Calculated properties

Calculations on magnesium zinc selenide (MgZnSe₂) (#187) with DFT (LDA) yield a volume of 22.8 Å³ per atom.
Calculations on YTi2N3 (I4/mmm) (+1% biaxial strain in the (001) plane) with DFT (r2SCAN) yield a volume of 11.5 Å³ per atom.
Calculations on CuTlS2 (P-4m2) with rSCAN yield a volume of 22.2 Å³ per atom. As measured, CuTlS2 (I-42d) has a volume of 21.87 Å³/atom (diffraction).
With PET-OMat-S (machine-learned potential), we obtain for hafnium aluminum silicide (Hf₂AlSi₂) (#71) a volume of 16.9 Å³ per atom.
With rSCAN, we obtain for intermetallic NiCu (#221) a volume of 11.0 Å³ per atom.
Calculations on intermetallic Ag₇Al₂ (#164) with DFT (PBEsol) yield a volume of 16.3 Å³ per atom.
With DFT (PBEsol), we obtain for CuAsTe (#60) a volume of 24.2 Å³ per atom.
With DFT (PBEsol), we obtain for intermetallic Ir₃CuAl₄ (#123) a volume of 13.2 Å³ per atom.
With SevenNet-l3i5 (machine-learned potential), we obtain for Mg2Y3Ga (P-3m1) a volume of 25.5 Å³ per atom.
With EAM (force field), we obtain for intermetallic Ni₃Al (#139) a volume of 10.9 Å³ per atom.
Calculations on intermetallic Cu₂Al₅ (#139) (biaxially strained by -0.75% in the (100) plane) with EAM (force field) yield a volume of 14.3 Å³ per atom.
Calculations on intermetallic BaZnGa₂ (#63) with MACE-MPA-0 (machine-learned potential) yield a volume of 24.0 Å³ per atom.
With rev-vdW-DF2, we obtain for mercury tin sulfide (HgSnS) (#63) (at 2 GPa) a volume of 24.8 Å³ per atom.
With PBEsol+D3(BJ), we obtain for mercury zinc sulfide (HgZnS₂) (#160) a volume of 21.6 Å³ per atom.
Calculations on intermetallic CaAuGa₆ (#123) (at 10 GPa) with PET-OMat-S (machine-learned potential) yield a volume of 17.8 Å³ per atom.
With DFT (PBEsol), we obtain for yttrium tantalum oxide (YTa₇O₁₉) (#188) (biaxially strained by +0.5% in the (0001) plane) a volume of 12.3 Å³ per atom.